Computed values

Q: What does hybrid DFT (HSE06) give for Lu₃O₄Br [Cmcm]?
A: The theoretical least direct gap is 5.72 eV and the theoretical band gap with spin-orbit coupling is 5.62 eV.

Q: What does hybrid DFT (HSE06) give for marcasite ruthenium diphosphide?
A: The theoretical least direct gap is 1.78 eV and the theoretical band gap with spin-orbit coupling is 1.06 eV.
Experiment gives it a band gap of 1.0 eV (powder, 300 K, handbook value).